Computed values

Task: estimate the PET-OMAD-S (machine-learned potential) result for cubic CsCdCl$_{3}$ (space group No. 221).
Answer: volume 28.2 Å³/atom
In experiments on it, the volume is 28.12 Å³/atom (diffraction).